DFT (PBEsol) predicts that Na2O in Fm-3m has a volume of 14.2 Å³/atom. When it is measured, the volume is 14.25 Å³/atom (diffraction).
DFT (PBEsol) predicts that TaTi2C2N in P-3m1 has a formation energy of -1.21 eV per atom.